Simulation summary

With r²SCAN, we obtain for TiTaVSi₆ [No. 3] (+2% (100) biaxial strain, out-of-plane dimension fixed) a mean nearest-neighbor separation of 2.558 Å, a min. Si–1NN distance of 2.529 Å and a longest center-to-vertex distance in the Si coordination polyhedron of 3.293 Å.
Calculations on ReAg₂Cl₆ [No. 148] with rVV10 (remark: not the ground state) yield a lattice constant a of 6.563 Å, a c lattice constant of 16.89 Å, a theoretical density of 4.859 g/cc and a mean nearest-neighbor separation of 2.435 Å. When it is measured, a = 6.573, c = 16.731 Å (293 K, diffraction).
Calculations on tetragonal GeO₂ (ε = +1.6% along [100], all other strain components zero) with WC yield a mh* (harmonic average over directions) of 1.639 m0, a strain energy of 2.029 meV atom⁻¹ and a σ (uniaxial, tension positive) of 4.107 GPa.
With revPBE, we obtain for orthorhombic BaTiO₃ (at p = 4 GPa) a V/N of 13 Å^3/atom. In the lab, BaTiO3 (Amm2) at ambient pressure shows a volume of 12.87 Å³/atom (diffraction).
With MEAM (force field), we obtain for MnFeNi₆ [No. 123] ((100) plane strained biaxially by +1.5%) a V/N of 11 Å^3/atom.
Calculations on Y₃Fe₆Si₂ [No. 229] with GGA-PBE yield a max. atomic spin moment ms of 1.830 μB.
With LDA, we obtain for Bi₂Se₃ [No. 166] a density of states within about 0.2 eV of the Fermi energy of 0.266 states/eV per atom.
Calculations on Li₃Au [No. 225] with PBE+D3 (remark: without LO-TO splitting) yield a top zone-centre optical mode of 416 cm^-1.